Calculated properties

crystal  symmetry  system  functional  remark  result  measured
ScRuSn  No. 189  -  r²SCAN  -  ΔE_f -0.6 eV atom⁻¹  -
Ba₂CuTeO₆  No. 139  -  r²SCAN+rVV10  -  average volume per atom 13 Å³/atom  Ba2CuTeO6 (I4/m): volume = 13.50 Å³/atom (diffraction)
PbBiO2I  Cmcm  -  HSE06  -  theoretical energy band gap 2.8 eV  PbBiO2I (alloy, I4/mmm): band gap = 2.2 eV (absorption edge in diffuse reflectance at ambient pressure)
spinel CdFe2O4  Fd-3m  -  r²SCAN+rVV10  -  net spin moment 0.0 μB/atom  -
V2P2O7  C2/m  -  r²SCAN  -  net spin moment 0.0 μB/atom  -
Cs₂AuBi  No. 51  -  HSE06  -  theoretical energy band gap 0.5 eV  -
FeI2  Ibam  -  r²SCAN+rVV10  -  ΔE_f -0.3 eV atom⁻¹  FeI2 (C6, P-3m1): formation enthalpy = -104.6 kJ/mol (298 K)
SrSmFeO₄  No. 39  -  r²SCAN+U  4f moments left out  site magnetic moment (max.) 3.87 μB; magnetisation μ_0M 0.00 T; energy by which FM order is favored over the best competing order -220 meV per magnetic atom  -
Sr₂NbMoO₆  No. 87  -  HSE06+D3  -  net spin moment 0.0 μB/atom  -
BiAuO₂  No. 15  -  HSE06  -  theoretical energy band gap 2.0 eV  -
HoAu6  R-3  -  vdW-DF3-opt2  -  mass per unit volume 17.32 g/cm^3; DOS at the Fermi level 0.305 per eV per atom  -
TlNi₂Se₂  No. 139  no spin  r²SCAN+rVV10  -  K_0 53 GPa  -
ZnBe₄O₅  No. 36  -  r²SCAN  -  ΔE_f -2.7 eV atom⁻¹  -
BaV₄O₉  No. 13  -  r²SCAN+U  -  site magnetic moment (max.) 0.80 μB; magnetisation μ_0M 0.00 T; energy by which FM order is favored over the best competing order -2 meV per magnetic atom  -
ScFeRu3Si3  R-3m  -  r²SCAN  -  average volume per atom 13 Å³/atom  -
MnAl2O4 spinel  Fd-3m  double counting: following, kelvin: 600  PBEsol+DMFT at 600 K, paramagnetic  -  maximum persistent local magnetic moment along one axis in the paramagnetic state (DMFT) 4.8 μB; largest unscreened (instantaneous) local moment along one axis within DMFT 4.84 μB  -